Simulation summary

1. HgCdTe2 in R3m: PBE length of lattice vector a 4.687 Å, unit cell dimension c 22.91 Å, mass density 6.496 g/cm3, average nearest-neighbor distance 2.864 Å, smallest interatomic separation 2.860 Å
2. α-zirconium: PBE length of lattice vector a 3.230 Å, unit cell dimension c 5.177 Å; vs measured: a = 3.232, c = 5.148 Å (298 K)
3. GeTiO4 in P-42_1m, niobium-on-titanium substitution, 1 in every 4 substituted: r2SCAN length of lattice vector a 4.509 Å, unit cell dimension c 5.960 Å, mean distance between the dopant and its 6 nearest neighbours 2.007 Å, lattice volume change on a per-atom basis 1.878 %
4. GaAl2P2As in P3m1: r2SCAN length of lattice vector a 3.912 Å, unit cell dimension c 9.587 Å, mass density 3.405 g/cm3, average nearest-neighbor distance 2.378 Å, smallest interatomic separation 2.364 Å
5. KNaTaNbO6 in Pmmm, Ti substituting for Nb, 1 in 4: PBEsol length of lattice vector a 3.959 Å, b 5.597 Å, unit cell dimension c 5.604 Å, mean distance between the dopant and its 6 nearest neighbours 1.975 Å, lattice volume change on a per-atom basis -0.555 %
6. GeSb2S2Te2, sheet: LDA length of lattice vector a 3.987 Å, thickness between the outermost atoms 10.08 Å
7. L10 NiCu in P4/mmm: PBEsol length of lattice vector a 2.468 Å, unit cell dimension c 3.544 Å, mass density 9.403 g/cm3, average nearest-neighbor distance 2.468 Å, smallest interatomic separation 2.468 Å
8. Sn3GeO8 in Cmmm, V substituting for Sn (site 1 of 2), 1 in 6: r2SCAN length of lattice vector a 6.555 Å, b 6.568 Å, unit cell dimension c 6.205 Å, mean distance between the dopant and its 6 nearest neighbours 1.957 Å, lattice volume change on a per-atom basis -2.457 %
9. BaSrTi2O6 (BST50) in P4mm, nitrogen-on-oxygen substitution (site 3 of 4), 1 in every 18 substituted: PBEsol length of lattice vector a 3.941 Å, unit cell dimension c 7.975 Å, mean distance between the dopant and its 2 nearest neighbours 1.979 Å, lattice volume change on a per-atom basis 0.644 %
10. Ga2InP2As in Imm2, tin-on-arsenic substitution, 1 in every 5 substituted: PBEsol length of lattice vector a 3.926 Å, b 4.033 Å, unit cell dimension c 17.38 Å, mean distance between the dopant and its 4 nearest neighbours 2.640 Å, lattice volume change on a per-atom basis 1.486 %
11. MoSe2, sheet: PBE length of lattice vector a 3.317 Å, average nearest-neighbor distance 2.541 Å, thickness between the outermost atoms 3.339 Å, mean bond length at the Se site for 3-fold coordination 2.541 Å
12. Ge3Si3N8 in P-6, aluminum-on-germanium substitution, with 16.7% aluminum: PBEsol length of lattice vector a 7.860 Å, unit cell dimension c 2.991 Å, mean distance between the dopant and its 4 nearest neighbours 1.844 Å, lattice volume change on a per-atom basis 0.328 %